Calculated properties

According to DFT (PBE), Ca₂AsI (space group R3̄m, rhombohedral) has an average volume per atom of 31 Å³ per atom. Measurements on it find a volume of 31.10 Å³/atom (diffraction). At the r2SCAN meta-GGA level, hexagonal MnPtGa (space group P63/mmc) shows an average volume per atom of 15 Å³ per atom. Experimentally, MnPtGa (P63/mmc) has a volume of 15.08 Å³/atom (diffraction).